First-principles data

## rhombohedral Pd3Se2 (space group R32)
rev-vdW-DF2 results
average volume per atom: 19.2 Å³ per atom

## InGa3BP5 (space group R3m), -1.5% biaxial strain in the (11-20) plane
MACE-MPA-0 (machine-learned potential) results
average volume per atom: 19.7 Å³ per atom

## orthorhombic Co4Ni (space group Immm), (100) plane strained biaxially by -2%
EAM (force field) results
average volume per atom: 11.4 Å³ per atom

## Y4SnSbS2 (space group P2/m), -0.8% biaxial strain in the (010) plane
MACE-MPA-0 (machine-learned potential) results
average volume per atom: 25.3 Å³ per atom

## cubic silver phosphide (space group Pm-3m)
MACE-MPA-0 (machine-learned potential) results
average volume per atom: 27.9 Å³ per atom

## beta-manganese dioxide (space group P4_2/mnm), (001) plane strained biaxially by -0.75%
hybrid DFT (HSE06) results
average volume per atom: 9.0 Å³ per atom
measured: unstrained MnO2 (P42/mnm): volume 9.30 Å³/atom (diffraction)

## trigonal Hg2Cd4S3Se3 (space group P3m1), (0001) plane strained biaxially by +0.8%
Stillinger-Weber (force field) results
average volume per atom: 26.6 Å³ per atom

## trigonal Sr3Ta2TiO9 (space group P-3m1), under uniaxial strain of -2.4% in the [11-20] direction
r2SCAN+D3(BJ) results
average volume per atom: 12.5 Å³ per atom

## hexagonal Zr2FeSi3 (space group P6_3/mmc)
MACE-MPA-0 (machine-learned potential) results
average volume per atom: 14.6 Å³ per atom

## Al2TaN3O (space group Immm)
MACE-MPA-0 (machine-learned potential) results
average volume per atom: 12.3 Å³ per atom

## tetragonal SbSeO (space group I4/mmm)
DFT-PBEsol results
average volume per atom: 18.8 Å³ per atom

## trigonal Cd3Mg3S2Se4 (space group P3m1), under uniaxial strain of -1% in the [11-20] direction
DFT (r2SCAN) results
average volume per atom: 26.3 Å³ per atom

## KReF6 (space group Fm-3m)
PET-OMat-S (machine-learned potential) results
average volume per atom: 24.0 Å³ per atom

## hexagonal krypton (space group P6_3/mmc)
MACE-MPA-0+D3(BJ) (machine-learned potential) results
average volume per atom: 50.3 Å³ per atom

## monoclinic NaLiRu2Se6 (space group C2)
DFT (r2SCAN) results
average volume per atom: 21.3 Å³ per atom

## FePdNi (space group C2/m)
DFT (r2SCAN) results
average volume per atom: 12.6 Å³ per atom